Calculated properties

monoclinic strontium peroxide [C2/c, #15] | GW (G0W0@r2SCAN) | calculated band gap Eg: 6.11 eV
trigonal Pt2Al3 [P-3m1, #164] | EAM (force field) | volume: 16.4 Å³/atom
tetragonal Mn4Fe [I4/m, #87] | r2SCAN | density of states within about 0.4 eV of the Fermi energy: 1.271 states/eV per atom | electron spin polarization in an energy window around EF: 63.21 % | maximum site-projected spin moment: 2.391 μB
tetragonal scandium(III) telluride [I41md, #109] | r2SCAN | calculated band gap Eg: 1.84 eV
monoclinic ordered NiZr0.5Ti0.5 [Pm, #6], 3 + 3 superlattice | PBEsol | E_form: -0.41 eV/atom
V2CSn MAX phase [P63/mmc, #194] | HSE06 | calculated band gap Eg: 0.00 eV
monoclinic BaSrCu2Ge4 [C2/m, #12], 2 + 2 superlattice | PBEsol | density of states within about 0.4 eV of the Fermi energy: 0.391 states/eV per atom
A-neodymium(III) oxide | WC | net magnetic moment μ: 1.20 μB/atom
tetragonal TaNi2 [I4/mmm, #139] | EAM (force field) (remark: doubtful: it relaxed to a cell whose proportions differ from the given one's by over 8%) | volume: 12.7 Å³/atom; vs experiment: volume 13.11 Å³/atom (diffraction)
tetragonal USbTe [P4/nmm, #129] | AM05 | net magnetic moment μ: 0.82 μB/atom; vs experiment: saturation moment per atom 0.6433 μB (2 K, vibrating-sample magnetometry)
Zr2Ti2TeSSe6 [Pm], 1 + 1 superlattice | LDA | density of states within about 0.4 eV of the Fermi energy: 0.412 states/eV per atom
tetragonal gadolinium vanadate [I41/amd, #141] | PBEsol+U (remark: doubtful) | hole eff. mass (directional harmonic avg.): 4.927 m0
monoclinic USbAsO6 [Cm, #8], 1 + 1 superlattice | r2SCAN+D3(BJ) | volume: 14.3 Å³/atom
MoSi2-type Au2Al | r2SCAN+SOC | volume: 16.3 Å³/atom
rhombohedral ZnCdC2N4 [R-3m, #166], 1 + 1 superlattice | BEEF-vdW (remark: doubtful) | hole eff. mass (directional harmonic avg.): 0.778 m0
HgZn2SeTe2 [C222] | optB88-vdW (remark: doubtful: it includes the strain energy of another functional's geometry) | E_form: -0.26 eV/atom